When indium gallium aluminum arsenide (InGaAlAs3) (space group Cm, no. 8) is calculated with PBEsol (remark: without LO-TO splitting), the highest optical phonon frequency at Γ is 347 1/cm.
When LaIr2Si2 (space group P4/nmm) (-1% uniaxial strain along [001]) is calculated with PBEsol, the lattice parameter a is 4.188 Å, the cell length c is 9.820 Å, the density ρ is 11.17 g/cm3, the average nearest-neighbor distance is 2.576 Å, the shortest La nearest-neighbour distance is 3.180 Å and the d_max from La to its first coordination shell is 3.271 Å. Measurements on unstrained LaIr2Si2 (P4/nmm) find a = 4.187, c = 9.938 Å (powder XRD).
We ran PBE on L10 PtPd (space group P4/mmm) (-1% biaxial strain in the (001) plane) and found that its density of electronic states g(E) within roughly 0.2 eV on either side of the Fermi level is 1.791 states/eV per atom.
When NiCo2Al6 (space group P4/mmm) (at 4 GPa) is calculated with PBEsol, the average volume per atom is 14.3 Å3/atom.
When Mo2Se3Te (space group P3m1) (-1% biaxial strain in the (0001) plane) is calculated with GW (G0W0@PBE) (remark: doubtful), the computed electronic band gap is 0.78 eV. As measured, Mo2Se3Te (alloy, P63/mmc) has an optical gap of 1.42 eV (1 layer, photoluminescence peak).
We ran PBEsol on ordered Mg0.75Zn0.25O (space group Imm2, no. 44) (-2% axial strain in the [100] direction) and found that its average volume per atom is 11.2 Å3/atom.
When tantalum titanium tin selenide (TaTi2SnSe8) (space group P2/m, no. 10) is calculated with SCAN (remark: doubtful: it includes the strain energy of another functional's geometry), the ΔEf is -0.87 eV atom⁻¹.
When CdPbSSe (space group R3m, no. 160) is calculated with PBE+rVV10L (remark: doubtful), the average electron effective mass is 0.25 m0.
We ran Tersoff (force field) on ordered Ge0.625Si0.375 (space group P3m1, no. 156) (-1% axial strain in the [11-20] direction) and found that its average volume per atom is 21.5 Å3/atom.
When InGaAsCl (space group P3m1, no. 156) is calculated with LDA, the computed electronic band gap is 0.00 eV.
When the Ni-Fe compound NiFe (space group Pm-3m, no. 221) is calculated with PBEsol (remark: without LO-TO splitting), the highest optical phonon frequency at Γ is 220 1/cm.
We ran PBE on Hf2ZrSiO8 (space group Cm) and found that its density ρ is 6.417 g/cm3, its average nearest-neighbor distance is 1.895 Å, its lattice parameter a is 15.77 Å, its unit-cell parameter b is 3.213 Å, its cell length c is 6.173 Å and its angle between the a and c axes of the conventional cell is 91.41 degrees.
We ran PBE on hcp Mg and found that its density of electronic states g(E) within roughly 0.2 eV on either side of the Fermi level is 0.377 states/eV per atom.
We ran rSCAN on ordered PbS0.5Se0.5 (space group R-3m, no. 166) (remark: doubtful: it includes the strain energy of another functional's geometry) and found that its ΔEf is -0.67 eV atom⁻¹.
We ran revTPSS on Li2Cr3TeO8 (space group R-3m, no. 166) and found that its net spin moment is 0.57 μ_B/atom.
When Hf3Ti2NbN6 (space group Amm2) (+2.25% shear strain between [001] and [010]) is calculated with LDA, the density of electronic states g(E) within roughly 0.4 eV on either side of the Fermi level is 0.350 states/eV per atom.
When cobalt palladium boride (CoPdB) (space group Fmmm, no. 69) is calculated with PBEsol, the density ρ is 9.621 g/cm3, the average nearest-neighbor distance is 2.223 Å, the lattice parameter a is 4.550 Å, the unit-cell parameter b is 7.263 Å, the cell length c is 7.361 Å and the Pd-site bond length averaged over the 15 nearest neighbours is 2.594 Å.
We ran SevenNet-l3i5 (machine-learned potential) on cobalt phosphide (CoP4) (space group Immm, no. 71) (pressure: 12 GPa) (remark: doubtful: it relaxed to a cell whose proportions differ from the given one's by over 8%) and found that its average volume per atom is 12.3 Å3/atom.
We ran r2SCAN on Cd3HgZnSe5 (space group Cm) (Cm order with 67% unlike pairs) and found that its average volume per atom is 27.6 Å3/atom.
When Ta3Ru5B2 (space group P4/mbm) (-3.6% uniaxial strain along [110]) is calculated with PET-MAD-S 1.6 (machine-learned potential), the total energy per atom referenced to zero strain is 20.79 meV/atom and the uniaxial stress (tension positive) is -13.81 GPa.
When Sc2S2Se (space group I-4m2, no. 119) (pressure: 1.5 GPa) is calculated with WC, the average volume per atom is 23.2 Å3/atom.
When manganese cadmium nitride (Mn2Cd2N) (space group Cmmm, no. 65) is calculated with SCAN (remark: doubtful: it includes the strain energy of another functional's geometry), the ΔEf is -0.04 eV atom⁻¹.
We ran PBEsol on zirconium tin oxide (Zr3SnO8) (space group Immm, no. 71) and found that its static relative permittivity is 31.1.
We ran MACE-MPA-0 (machine-learned potential) on Ba2LaNbO6 (space group Fm-3m) and found that its average volume per atom is 16.9 Å3/atom. Experimentally, Ba2LaNbO6 (C2/m) has a volume of 15.61 Å³/atom (300 K, diffraction).
When WZrSe3Te (space group P3m1, no. 156) is calculated with PBEsol, the density of electronic states g(E) within roughly 0.2 eV on either side of the Fermi level is 0.272 states/eV per atom.
We ran WC on WMoN (space group Imma) and found that its density of electronic states g(E) within roughly 0.2 eV on either side of the Fermi level is 0.501 states/eV per atom.
We ran PBEsol on titanium nickel silicide (Ti3NiSi4) (space group Pm, no. 6) and found that its ΔEf is -0.63 eV atom⁻¹.
When a sheet of TaS2 is calculated with LDA, the WF is 6.16 eV.
We ran WC on L1₁-ordered PtCu (pressure: 12 GPa) and found that its density of electronic states g(E) within roughly 0.2 eV on either side of the Fermi level is 0.390 states/eV per atom, its average band velocity magnitude at EF is 7.952 10⁵ m/s and its H − H(CsCl-type) is -31.96 meV/atom.
When lithium tantalum fluoride (LiTaF3) (space group P6_3/mmc, no. 194) is calculated with PBE, the lowest ω_opt(Γ) (< 0 if imaginary) is -107.5 1/cm.
We ran PET-MAD-S 1.6 (machine-learned potential) on the Mg-Sn-Bi compound MgSnBi2 (space group R3m, no. 160) and found that its ΔEf is -0.03 eV atom⁻¹.
When zirconium vanadium nitride (ZrVN2) (space group P4/mmm, no. 123) is calculated with PBEsol (remark: doubtful), the spin polarization around the Fermi energy is 25.57 % and the maximum site-projected spin moment is 0.520 Bohr magnetons.